{"compound": "tetragonal Zr3Nb3C2N4", "space_group": "P4mm, #99", "system": "tantalum incorporated on the niobium sublattice (Ta_Nb) (site 1 of 3), 1/12 substitution", "method": "r²SCAN", "substitution energy [eV]": 0.11}
{"compound": "trigonal Ba5V5O14", "space_group": "P-3m1, #164", "system": "fluorine incorporated on the oxygen sublattice (F_O) (2-fold site), 1/14 substitution", "method": "GGA-PBEsol", "electronic DOS in a window of about ±0.4 eV centered on the Fermi energy [states/eV per atom]": 0.405, "spin polarisation in the vicinity of the Fermi level [%]": 66.19, "total spin magnetic moment of the cell [μB]": 6, "maximum spin magnetic moment on a single atom [μB]": 1.347}
{"compound": "Rh5Al", "system": "(101) surface slab, parent-cubic {331} orientation, thickness of about 11 Å, with replacement of the outermost rhodium by iridium", "method": "GGA-PBEsol", "electronic DOS in a window of about ±0.2 eV centered on the Fermi energy [states/eV per atom]": 1.205}
{"compound": "trigonal PdNi2", "space_group": "P-3m1, #164", "system": "(10-10) face, 9.0 Å slab", "method": "r²SCAN", "net magnetic moment μ [Bohr magnetons per atom]": 0.66}
{"compound": "rhombohedral SrNiAl2", "space_group": "R3m, #160", "method": "PBEsol+DMFT", "long-time d-shell moment in the paramagnet (maximum over sites) [μB]": 0.037, "largest instantaneous d-shell magnetic moment [μB]": 0.931, "quasiparticle mass enhancement factor m*/mb": 1.071}
{"compound": "Pd2Ni6N", "system": "(111) surface slab, roughly 8 angstroms thick, using the ordered phase's crystallographic axes, outermost nickel atoms replaced by copper", "method": "GGA-PBEsol", "electronic DOS in a window of about ±0.2 eV centered on the Fermi energy [states/eV per atom]": 1.033, "spin polarisation in the vicinity of the Fermi level [%]": -22.75, "maximum spin magnetic moment on a single atom [μB]": 0.239}
{"compound": "LaTiSb2", "space_group": "P4/nmm", "method": "PET-MAD-S 1.6 (machine-learned potential)", "E_f [eV/atom]": -0.91}
{"compound": "cubic Cu7Si", "space_group": "Fm-3m, #225", "system": "arsenic incorporated on the silicon sublattice (As_Si), 1/4 substitution", "method": "GAM", "electronic DOS in a window of about ±0.4 eV centered on the Fermi energy [states/eV per atom]": 0.257}
{"compound": "tetragonal Rb2NaMgF6", "space_group": "I4/mmm, #139", "system": "cesium incorporated on the rubidium sublattice (Cs_Rb), 1/6 substitution", "method": "BEEF-vdW", "electronic DOS in a window of about ±0.4 eV centered on the Fermi energy [states/eV per atom]": 1.484}
{"compound": "YRhPO", "space_group": "P4/nmm", "method": "r²SCAN", "mean atomic volume [Å3/atom]": 15.5}
{"compound": "hexagonal magnesium boron nitride (Mg3BN3)", "space_group": "P6_3/m, #176", "system": "neutral boron self-interstitial (B_i), simulation box of 28 atoms", "method": "mBJ", "total spin magnetic moment of the cell [μB]": 1, "maximum spin magnetic moment on a single atom [μB]": 0.351}
{"compound": "rutile (titanium dioxide)", "method": "r²SCAN", "GH [GPa]": 119.7, "E_Hill [GPa]": 306.9, "C11 [GPa]": 291.2, "C12 [GPa]": 198.3, "C13 [GPa]": 165.3, "C33 [GPa]": 517.1, "measured": "shear modulus 111.6 GPa (Hill average of measured elastic constants), Young's modulus 283 GPa (rutile, ceramic), C11 273 GPa (rutile, single crystal, 293 K), C12 177 GPa (rutile, 298 K), C13 150 GPa (rutile), C33 483.95 GPa (rutile, single crystal, 298 K)"}